First-principles data

* tetragonal PdNiCo₁₀Fe₂Mn₂ (#139), +2% biaxial strain parallel to (001): PBE net magnetic moment 1.49 μB per atom
* trigonal Ga₃InSe₃S (#156), +1.2% biaxial strain parallel to (0001): LDA hole mass (harmonic mean over directions) 0.117 m_e
* Bi₂SbAsSe₃Te₃, 2D form, strained +2% along both in-plane axes: PBEsol mean distance to the nearest neighbour 2.830 Å, height between the outermost atoms 7.165 Å, shortest distance from Bi to its first shell of neighbours 2.844 Å, longest distance from Bi to its first shell of neighbours 3.248 Å
* rhombohedral CoRh (#166): MACE-MPA-0 (machine-learned potential) volume 13.0 Å³ per atom
* CsPd2F5 (Imma), +2.25% biaxial strain in the (001) plane: PBE volume 18.8 Å³ per atom [experimental value: unstrained CsPd2F5 (Imma): volume = 17.03 Å³/atom (diffraction)]
* trigonal Zr₄BNS₂ (#164): PET-OMat-S (machine-learned potential) bulk modulus 152 GPa
* tetragonal SnGeO₄ (#88): revTPSS (remark: doubtful) hole mass (harmonic mean over directions) 5.991 m_e
* trigonal BAlP₂ (#156): PBEsol formation energy -0.20 eV per atom
* monoclinic HfSn₂GeSi₂N₈ (#8), +0.8% uniaxial strain parallel to [001]: SevenNet-0+D3(BJ) (machine-learned potential) volume 11.1 Å³ per atom
* CdMnFe4O8 (F-43m): PBE+U lattice constant a 8.734 Å
* tetragonal YHF₂ (#123): SevenNet-0 (machine-learned potential) bulk modulus 76 GPa
* rock salt PbSe (#225), +1.6% biaxial strain parallel to (001): r2SCAN calculated smallest direct gap 0.749 eV [experimental value: unstrained PbSe (rocksalt, Fm-3m): smallest direct gap = 0.29 eV (300 K)]
* hexagonal SnNi₂ (#194), P = 10 GPa: PBEsol lattice constant a 4.165 Å, lattice constant c 5.100 Å, density 10.23 g/cm³, mean distance to the nearest neighbour 2.453 Å
* AlH2F (P4/mmm), on the lattice of GaH2F: HSE03 calculated smallest direct gap 4.784 eV
* tetragonal AlMnSc₂O₆ (#123): PET-OMat-S (machine-learned potential) (remark: without LO-TO splitting) highest zone-center phonon frequency 830 cm⁻¹
* trigonal ReW₃S₄Se₄ (#156), P = 4 GPa: LDA density of states within about 0.4 eV of the Fermi level 0.226 states/eV per atom
* hexagonal WMg₂B₆ (#191): PBEsol volume 9.1 Å³ per atom
* D03 SnCu₃: LDA density of states within about 0.2 eV of the Fermi level 0.202 states/eV per atom, mean Fermi velocity 12.80 10⁵ m/s
* PtTaS₄, 2D form, strained +3% along both in-plane axes: PBE density of states within about 0.2 eV of the Fermi level 0.543 states/eV per atom, mean in-plane stress, positive in tension 2.316 N/m
* trigonal Zn₃Cd₃Mg₂O₈ (#156): PBEsol lattice constant a 3.354 Å, lattice constant c 22.04 Å, density 5.489 g/cm³, mean distance to the nearest neighbour 2.004 Å, shortest distance from Zn to its first shell of neighbours 1.948 Å, longest distance from Zn to its first shell of neighbours 2.021 Å
* rock salt InSe: PBE (remark: doubtful: it includes the strain energy of another functional's geometry) energy relative to the R3m structure 80.36 meV/atom
* tetragonal TlCuO₂ (#123), P = 12 GPa: PBE volume 12.2 Å³ per atom
* γ-Nb₄N₃ (#139), +3% biaxial strain parallel to (100): PBEsol density of states within about 0.2 eV of the Fermi level 0.436 states/eV per atom, energy relative to the unstrained cell 43.47 meV/atom, mean in-plane stress, positive in tension 18.52 GPa
* SrNbPS6 (P312), on the lattice of SrNbSbS6: LDA mean distance to the nearest neighbour 2.393 Å, mean distance from the P site to its 6 nearest neighbours 2.288 Å